Calculated properties

OFR2 predicts that WNb2C2 (R3m, #160) has a density of states within about 0.2 eV of the Fermi level of 0.505 states/eV per atom.
AM05 gives PtCo3Mo2 (P-6m2, #187) a density of states within about 0.2 eV of the Fermi level of 1.132 states/eV per atom, a spin polarisation near the Fermi level of -14.45 % and a largest spin moment on one atom of 1.224 μB.
PBEsol gives PtSrP (P-6m2, #187) a density of states within about 0.2 eV of the Fermi level of 0.421 states/eV per atom and a mean Fermi velocity of 6.630 10⁵ m/s.
PBEsol predicts that NbV4 (R-3m, #166) has a density of states within about 0.2 eV of the Fermi level of 1.664 states/eV per atom, a shear modulus (Hill average) of 32.04 GPa, a Young's modulus (Hill average) of 91.03 GPa, an elastic constant C11 of 232.8 GPa, an elastic constant C12 of 166.5 GPa and an elastic constant C13 of 176.3 GPa.
LDA predicts that Fe3TiZr2 (R-3m, #166) has a density of states within about 0.2 eV of the Fermi level of 0.955 states/eV per atom and a spin polarisation near the Fermi level of -7.08 %.
PBEsol predicts that AlAgRu4Mo2 (R-3m, #166) (-3.6% [0001] uniaxial strain, lateral dimensions fixed) has a density of states within about 0.2 eV of the Fermi level of 0.341 states/eV per atom, an energy relative to the unstrained cell of 26.57 meV/atom and a uniaxial stress, positive in tension of -17.63 GPa.
PBEsol gives Cu3BiTe4 (C2/m) a density of states within about 0.2 eV of the Fermi level of 0.403 states/eV per atom.
r2SCAN predicts that Co2Ru2YLaB4 (C222, #21) has a density of states within about 0.2 eV of the Fermi level of 0.250 states/eV per atom.
MS2 predicts that InScPbCa (F-43m, #216) has a density of states within about 0.2 eV of the Fermi level of 0.715 states/eV per atom and a mean Fermi velocity of 5.375 10⁵ m/s.
PBEsol gives nickel diphosphide (NiP2) (Pnnm, #58) a density of states within about 0.2 eV of the Fermi level of 0.256 states/eV per atom, a shear modulus (Hill average) of 86.44 GPa, a Young's modulus (Hill average) of 219.6 GPa, an energy relative to the pyrite structure of 2.9 meV/atom, a Poisson's ratio (Hill average) of 0.270 and a longitudinal speed of sound in a polycrystal of 7.434 km/s.
SCAN gives γ-titanium monoaluminide a density of states within about 0.2 eV of the Fermi level of 0.778 states/eV per atom and a mean Fermi velocity of 4.099 10⁵ m/s.
HSE12+SOC gives Ru2YGeSi (I4mm, #107) ((001) plane strained biaxially by +2%) (remark: doubtful: the average over energy may be far from the value at the Fermi level itself, and can even change the other way) a density of states within about 0.2 eV of the Fermi level of 0.324 states/eV per atom.
r2SCAN gives Cu2GeSSe2 (Imm2, #44) a density of states within about 0.2 eV of the Fermi level of 0.159 states/eV per atom.
LDA gives 2H-niobium(IV) sulfide (+2.4% (0001) biaxial strain, out-of-plane dimension fixed) a density of states within about 0.2 eV of the Fermi level of 0.944 states/eV per atom, an energy relative to the unstrained cell of 15.36 meV/atom and a mean in-plane stress, positive in tension of 5.847 GPa.
vdW-DF-C09 predicts that Sc2ZrAg3 (P4/mmm) (on the lattice of Sc2ZrPd3) has a density of states within about 0.2 eV of the Fermi level of 0.954 states/eV per atom.
PBEsol predicts that AlZrC2 (P4/mmm, #123) has a density of states within about 0.2 eV of the Fermi level of 0.597 states/eV per atom, a mean Fermi velocity of 4.516 10⁵ m/s, a shear modulus (Hill average) of 106.9 GPa, a Young's modulus (Hill average) of 272.1 GPa, an elastic constant C11 of 361.3 GPa and an elastic constant C12 of 137.1 GPa.
optB88-vdW gives Ag2BaSi2 (I4/mmm, #139) ((110) plane strained biaxially by -2%) a density of states within about 0.2 eV of the Fermi level of 0.382 states/eV per atom, an energy relative to the unstrained cell of 6.764 meV/atom and a mean in-plane stress, positive in tension of -2.446 GPa.
rMGGAC gives RhIrFeW (I-4m2, #119) a density of states within about 0.2 eV of the Fermi level of 0.544 states/eV per atom, a mean Fermi velocity of 5.065 10⁵ m/s, a spin polarisation near the Fermi level of -26.75 % and a largest spin moment on one atom of 3.035 μB.
LDA gives PdIrY2C (P4/mmm, #123) a density of states within about 0.2 eV of the Fermi level of 0.422 states/eV per atom.
PBEsol predicts that diruthenium trioxide (Ru2O3) (R-3c, #167) has a density of states within about 0.2 eV of the Fermi level of 0.643 states/eV per atom.
rev-vdW-DF2 predicts that AlZn2Ca (R-3m, #166) (at the lattice parameters of CaCu2Al) has a density of states within about 0.2 eV of the Fermi level of 0.442 states/eV per atom and a mean Fermi velocity of 6.923 10⁵ m/s.
SCAN gives VTiSiGe3 (C2) a density of states within about 0.2 eV of the Fermi level of 0.387 states/eV per atom.
LDA gives ordered Ga1.5Al0.5NP (P3m1, #156) a density of states within about 0.2 eV of the Fermi level of 0.092 states/eV per atom.
mBEEF gives MnCoCaGe2 (I-4m2, #119) a density of states within about 0.2 eV of the Fermi level of 0.691 states/eV per atom and a spin polarisation near the Fermi level of -24.18 %.
LDA gives V2W3 (R-3m) a density of states within about 0.2 eV of the Fermi level of 0.543 states/eV per atom.
optB86b-vdW predicts that Cu2V2C (R-3m, #166) has a density of states within about 0.2 eV of the Fermi level of 0.803 states/eV per atom.
r2SCAN gives molybdenum diphosphide (MoP2) (Cmc21, #36) a density of states within about 0.2 eV of the Fermi level of 0.161 states/eV per atom, a Drude plasma energy (mean over directions) of 2.116 eV and a resistivity times mean free path, ρλ (mean over directions) of 47.21 10⁻¹⁶ Ω m².
PBEsol predicts that Ru2WSi (P4/mmm, #123) has a density of states within about 0.2 eV of the Fermi level of 0.574 states/eV per atom, a mean Fermi velocity of 5.295 10⁵ m/s, a shear modulus (Hill average) of 153.4 GPa, a Young's modulus (Hill average) of 395.4 GPa, an elastic constant C11 of 565.4 GPa and an elastic constant C12 of 137.7 GPa.
N12 gives Ir3ZrY2 (P-3m1, #164) a density of states within about 0.2 eV of the Fermi level of 0.658 states/eV per atom.
MS2 gives AlNiRh2 (P4/mmm, #123) a density of states within about 0.2 eV of the Fermi level of 0.866 states/eV per atom and a mean Fermi velocity of 2.886 10⁵ m/s.
r²SCAN+SOC gives MgAg2In (Fm-3m) a density of states within about 0.2 eV of the Fermi level of 0.200 states/eV per atom and a mean Fermi velocity of 14.37 10⁵ m/s.
r2SCAN predicts that platinum (Pt) (+3% [001] uniaxial strain, lateral dimensions fixed) has a density of states within about 0.2 eV of the Fermi level of 1.818 states/eV per atom, a mean Fermi velocity of 4.180 10⁵ m/s, a Drude plasma energy (mean over directions) of 8.652 eV, a Drude plasma energy (in the basal plane) of 8.652 eV, a Drude plasma energy (along c) of 8.654 eV and a resistivity times mean free path, ρλ (mean over directions) of 3.718 10⁻¹⁶ Ω m². When unstrained Pt (Fm-3m) is measured, the plasma energy is 6.6 eV (300 K, infrared Drude fit) and the plasma energy is 5.15 eV (Drude fit by eye to infrared optical constants). When unstrained Pt (fcc, Fm-3m) is measured, the plasma energy is 5.15 eV (optical).